Simulation summary

Within r2SCANh, SnHf$_2$SSe$_5$ in Cm, #8 (uniaxially strained by +1% along [010]) is found to have a calculated E$_g$ (direct) of 1.234 eV.

Cd$_2$SeTe in P$\bar{4}$m2, #115 (-2.25% [001] uniaxial strain, lateral dimensions fixed) was studied in HSE06 hybrid DFT, where its calculated E$_g$ (direct) equals 1.399 eV, its energy relative to the unstrained structure equals 3.289 meV atom⁻¹ and its σ$_{uniaxial}$ (tensile > 0) equals -1.305 GPa.

rhombohedral Al4C3 in R-3m was studied in M08-HX, where its calculated E$_g$ (direct) equals 5.359 eV.

Sn$_2$Ge$_2$STe$_3$ in R3m, #160 (biaxially strained by +1.5% in the (0001) plane) was studied in PBE0, where its calculated E$_g$ (direct) equals 1.340 eV.

Within HSE06 hybrid DFT, KLi2P in R3m is found to have a calculated E$_g$ (direct) of 1.125 eV.

Within HSE06 hybrid DFT, SnSi$_7$ in R3m, #160 is found to have a calculated E$_g$ (direct) of 0.993 eV.

YSeO$_3$F in P2$_1$/m, #11 was studied in r2SCAN meta-GGA, where its calculated E$_g$ (direct) equals 4.567 eV.

Within GW (G0W0 from HSE06), zinc-blende ZnS in F$\bar{4}$3m, #216 (biaxially strained by +2% in the (110) plane) is found to have a calculated E$_g$ (direct) of 3.641 eV. Experimentally, unstrained ZnS (β, F-43m) has a band gap of 3.54 eV (300 K).

Within GLLB-SC, Zn$_7$MgS$_6$Se$_2$ in P3m1, #156 is found to have a calculated E$_g$ (direct) of 2.822 eV.

H$_4$SnNI$_3$ in R3, #146 (keeping the H$_4$SnNBr$_3$ lattice) was studied in HSE06 hybrid DFT, where its calculated E$_g$ (direct) equals 1.476 eV.

Zn$_2$Hg$_2$S$_3$Te in P3m1, #156 was studied in r2SCANh (remark: doubtful: the run may have ended in a false, metastable or unconverged electronic or spin state), where its calculated E$_g$ (direct) equals 0.302 eV.

Si7C in I-42m was studied in HSE06 hybrid DFT, where its calculated E$_g$ (direct) equals 0.995 eV.

ZnHg$_2$MgTe$_4$ in R3m, #160 was studied in HISS, where its calculated E$_g$ (direct) equals 1.265 eV, its reciprocal of the direction-averaged inverse hole effective mass equals 0.190 m_0, its G$_H$ equals 17.67 GPa, its Young's modulus (Voigt–Reuss–Hill average) equals 46.82 GPa, its elastic modulus C$_{11}$ equals 72.59 GPa and its elastic modulus C$_{12}$ equals 32.48 GPa.

HgCdS2 in Cm was studied in PBEsol+U, where its calculated E$_g$ (direct) equals 0.149 eV.

ZrSrO$_2$Te in P4mm, #99 was studied in DD-r2SCANH, where its calculated E$_g$ (direct) equals 3.015 eV.

AlGaO$_3$ in P2$_1$/m, #11 was studied in r2SCANh, where its calculated E$_g$ (direct) equals 5.132 eV. Experimentally, AlGaO3 (alloy, R-3c) has a band gap of 6.45 eV (film, XPS energy-loss onset).